Q: What does SevenNet-0 (machine-learned potential) give for HfSbTe (space group Immm) (remark: doubtful: it relaxed to a cell whose proportions differ from the given one's by over 8%)?
A: The average volume per atom is 25.8 Å³/atom.

Task: estimate the MACE-MPA-0 (machine-learned potential) result for B12SbP (space group R3m).
Answer: average volume per atom 9.8 Å³/atom

Task: estimate the PET-OMat-S (machine-learned potential) result for GaCo4Sc5 (space group P4/mmm).
Answer: average volume per atom 16.0 Å³/atom

Q: What does PBEsol give for AuK3Br2 (space group Immm)?
A: The average volume per atom is 35.6 Å³/atom.

Q: What does EAM (force field) give for PdPt4Fe5 (space group P4/mmm)?
A: The average volume per atom is 12.9 Å³/atom.

Q: What does r2SCAN+SOC give for AlIrMo (space group Imma)?
A: The average volume per atom is 14.7 Å³/atom.

Q: What does r2SCAN give for LiNbO3-type ZnGeO3?
A: The average volume per atom is 9.5 Å³/atom.

Q: What does PBEsol give for Ti3TaSn2 (space group P-3m1)?
A: The average volume per atom is 17.7 Å³/atom.

Q: What does SevenNet-l3i5 (machine-learned potential) give for Ag4Au5Ge (space group P4/mmm)?
A: The average volume per atom is 18.2 Å³/atom.

Task: estimate the PET-OMAD-S (machine-learned potential) result for Ag2HgGeS3Te (space group Cm).
Answer: average volume per atom 24.1 Å³/atom

Task: estimate the rev-vdW-DF2 result for GaInAl2TeSe3 (space group Pm).
Answer: average volume per atom 27.5 Å³/atom

Q: What does HSE06 give for Zn2NF (space group Fddd)?
A: The average volume per atom is 11.2 Å³/atom.

Q: What does r2SCAN+D3(BJ) give for OsO2Br2 (space group Fmmm)?
A: The average volume per atom is 20.7 Å³/atom.

Task: estimate the r2SCAN+D3(BJ) result for CaAgTeI (space group C2/m).
Answer: average volume per atom 32.2 Å³/atom

Q: What does PBEsol give for WTl3O3F3 (space group R3)?
A: The average volume per atom is 18.3 Å³/atom.

Q: What does PET-MAD-S 1.6 (machine-learned potential) give for Rh5W (space group Amm2)?
A: The average volume per atom is 14.0 Å³/atom.

Q: What does SevenNet-l3i5 (machine-learned potential) give for Ru2TaTi3 (space group P4/mmm)?
A: The average volume per atom is 15.7 Å³/atom.

Task: estimate the r2SCAN+rVV10 result for SnPb4SeTe4 (space group R-3m).
Answer: average volume per atom 32.6 Å³/atom

Q: What does r2SCAN give for AgCu4 (space group C2/m)?
A: The average volume per atom is 12.6 Å³/atom.

Q: What does r2SCAN give for Mg3Y3CuGe2 (space group P-62m)?
A: The average volume per atom is 21.5 Å³/atom.

Task: estimate the r2SCAN result for alpha-Fe.
Answer: average volume per atom 11.8 Å³/atom
Experimentally, it has a volume of 11.76 Å³/atom (298 K, diffraction).

Task: estimate the PBEsol result for YNbN2O (space group Pmc21).
Answer: average volume per atom 12.8 Å³/atom

Q: What does PET-OMat-S (machine-learned potential) give for PtUGe (space group Imm2)?
A: The average volume per atom is 19.6 Å³/atom.
When it is measured, the volume is 19.49 Å³/atom (diffraction).

Q: What does PBEsol give for Sn2YLaSb2O12 (space group P31m)?
A: The average volume per atom is 13.8 Å³/atom.